Simulation summary

At the rev-vdW-DF2 level, rhombohedral caesium germanium bromide (R3m) (strained +0.75% in shear between [0001] and [11-20]) shows a calculated direct band gap of 0.605 eV. According to r2SCAN, GeTiO4 (F-43m) (-4.5% biaxial strain in the (001) plane) has a calculated direct band gap of 4.902 eV. According to GW (G0W0@PBE), CaSnO2Se (Amm2) (under 10 GPa) has a calculated direct band gap of 1.807 eV. According to HSE06@PBE, ordered GeS0.5Se0.5 (Pmn21) ((010) biaxial strain, ε = +1.2%) has a calculated direct band gap of 1.712 eV. Measurements on unstrained GeS0.5Se0.5 (alloy, Pnma) find a smallest direct gap of 1.38 eV (polarised absorption and photoreflectance). According to LDA, BaAlSiH (P3m1) has a calculated direct band gap of 1.124 eV. According to r2SCAN+rVV10, In3GaO6 (R3) has a calculated direct band gap of 2.132 eV. At the HSE06@PBE level, 3R-tungsten(IV) sulfide (R3m) shows a calculated direct band gap of 2.454 eV. As measured, it has a smallest direct gap of 2.06 eV (3R, 77 K, A exciton transition energy, exciton binding not added). At the HSE06@PBE level, LaYTa2O8 (C2) shows a calculated direct band gap of 6.131 eV. At the r2SCAN0 level, ordered Hf0.5Ti0.5O2 (P4/nbm) (starting from the P4/nbm structure) shows a calculated direct band gap of 5.875 eV. According to GW (G0W0@PBE), InBN2 (P3m1) (at 4 GPa) has a calculated direct band gap of 1.625 eV. At the HSE06 level, ordered Sr0.5Ca0.5O (P4/mmm) shows a calculated direct band gap of 5.084 eV. According to TPSS, a 2D form of indium(II) sulfide (uniaxial ΔL/L0 = +1.5% along the in-plane direction orthogonal to a shortest lattice vector) has a calculated direct band gap of 2.162 eV. According to GW (G0W0@PBE), Ga2AlAs3 (Imm2) has a calculated direct band gap of 1.459 eV. According to r2SCAN, Pb3Mg3S2Se4 (P4mm) has a calculated direct band gap of 1.351 eV. According to r2SCAN, scandium orthotantalate (P-4m2) (using the YTaO4 cell parameters) has a calculated direct band gap of 3.230 eV. According to PBE0@PBE, a 2D form of molybdenum(IV) selenide has a calculated direct band gap of 2.890 eV. According to HSEsol, SiSn (P63mc) (at 2 GPa) has a calculated direct band gap of 0.762 eV. According to PBEsol, ordered Sn0.5Si0.5O2 (P21/c) has a calculated direct band gap of 2.067 eV. According to WC, ScGa2AlN4 (P3m1) has a calculated direct band gap of 2.442 eV. At the HSE06@PBE level, ordered Ga0.75Al0.25N (Pm) (strained +4.5% in shear between [010] and [001]) shows a calculated direct band gap of 3.600 eV. As measured, Ga0.75Al0.25N (alloy, P63mc) has a band gap of 3.95 eV (film, 106 nm, 300 K, spectroscopic ellipsometry). At the BLYP level, ordered Ge0.5Si0.5O2 (Cc) ((100) biaxial strain, ε = -1%) shows a calculated direct band gap of 4.731 eV. According to HSE06@PBE, cubic strontium hafnium oxide (Pm-3m) (+1.6% uniaxial deformation along [110], cell otherwise fixed) has a calculated direct band gap of 5.766 eV. In the lab, SrHfO3 (Pnma) shows a band gap of 6.1 eV (film, spectroscopic ellipsometry). According to PBE0@PBE, cotunnite (lead dichloride) (Pnma) ((010) biaxial strain, ε = +2.25%) has a calculated direct band gap of 5.722 eV. Measurements on unstrained PbCl2 (orthorhombic, Pnma) find a band gap of 4.88 eV (298 K). At the HSE06 level, LiAlO2 (R-3m) shows a calculated direct band gap of 5.511 eV. According to LDA, HfSiC2 (P63mc) (+3% uniaxial deformation along [11-20], cell otherwise fixed) has a calculated direct band gap of 1.152 eV. According to HSE06@PBE, sodium zinc orthosilicate (C2221) has a calculated direct band gap of 5.207 eV. According to HSE06@PBE, ordered Sn0.75Si0.25C (P-43m) ((001) biaxial strain, ε = +0.75%) has a calculated direct band gap of 2.320 eV. At the r2SCAN level, InAlSe3 (P63/mmc) (on the lattice of InAlS3) shows a calculated direct band gap of 1.337 eV. At the PW91 level, LaYAl2O6 (P4/mmm) shows a calculated direct band gap of 3.563 eV. According to HSE06, TiSi3O8 (C2/m) has a calculated direct band gap of 3.504 eV. According to PBE, ScInAl2O6 (R3) (-4.5% uniaxial strain along [0001], other dimensions held) has a calculated direct band gap of 3.132 eV. At the PBE level, GeSi3O8 (R3m) shows a calculated direct band gap of 4.740 eV.